K2Cu3As4O12 (C2/m): theory against experiment

Volume. Calculations give 14 Å³/atom with r²SCAN+U and 14.04 Å³/atom with r2SCAN meta-GGA. Experiment gives 13.99 Å³/atom (diffraction).